At the r2SCAN meta-GGA level, orthorhombic Sr₄Ni₅Pd₃Sn₂Ge₆ [Fmm2, no. 42] shows a cell volume per atom of 19.0 Å^3/atom.
At the PET-OMat-S (machine-learned potential) level, tetragonal MgCr₂Pd₉ [I4/mmm, no. 139] (remark: not the ground state) shows a cell volume per atom of 15.1 Å^3/atom.
At the SevenNet-l3i5 (machine-learned potential) level, tetragonal ZrMnGe [I4/mmm, no. 139] (ε_[001] = +2.25%, uniaxial) shows a cell volume per atom of 16.7 Å^3/atom.
At the HSE06+D3 level, TiSHCl [R3m] (+0.8% biaxial strain in the (0001) plane) shows a cell volume per atom of 14.8 Å^3/atom.
At the rev-vdW-DF2 level, orthorhombic HoSI [Pmmn, no. 59] shows a cell volume per atom of 33.2 Å^3/atom.
According to HSE06+D3, monoclinic C₆N₆O₃ [P2₁, no. 4] (under 4 GPa) (remark: doubtful: it relaxed to a cell whose proportions differ from the given one's by over 8%) has a cell volume per atom of 10.9 Å^3/atom.
According to PET-OMat-S+D3(BJ) (machine-learned potential), triclinic C₁₀H₁₀Cl₂CdN₆O₂ [P1̄, no. 2] (ε_biax = -1.2% in the (001) plane) has a cell volume per atom of 10.5 Å^3/atom.
Experiment gives C6H6N4O2 (P-1) a volume of 9.31 Å³/atom (153 K, diffraction). At the r2SCAN+D3(BJ) level, triclinic C₆H₆N₄O₂ [P1̄, no. 2] shows a cell volume per atom of 9.0 Å^3/atom.
In the lab, Ca3VN3 (Cmcm) shows a volume of 16.02 Å³/atom (diffraction). According to PET-OMat-S (machine-learned potential), Ca3VN3 [Cmcm] has a cell volume per atom of 16.1 Å^3/atom.
At the MACE-MPA-0 (machine-learned potential) level, rhombohedral BaCuGe₂ [R3̄m, no. 166] shows a cell volume per atom of 23.6 Å^3/atom.
When unstrained C10H4N2S2 (P-1) is measured, the volume is 12.78 Å³/atom (173 K, diffraction). According to r2SCAN+D3(BJ), triclinic C₁₀H₄N₂S₂ [P1̄, no. 2] (ε_biax = +1% in the (010) plane) has a cell volume per atom of 12.5 Å^3/atom.
At the r2SCAN+rVV10 level, monoclinic SrCaZr₃O₈ [Cm, no. 8] shows a cell volume per atom of 14.7 Å^3/atom.
At the r2SCAN meta-GGA level, orthorhombic Sr₃CaAu₆Ag₂ [F222, no. 22] (under 2 GPa) shows a cell volume per atom of 24.0 Å^3/atom.
At the EAM (force field) level, Fe4CoAl2 [R-3m] shows a cell volume per atom of 12.5 Å^3/atom.
At the DFT (PBEsol) level, monoclinic Li₂InGa₄ [C2/m, no. 12] shows a cell volume per atom of 17.9 Å^3/atom.
At the rev-vdW-DF2 level, 3R-Lu₂CCl₂ shows a cell volume per atom of 20.1 Å^3/atom.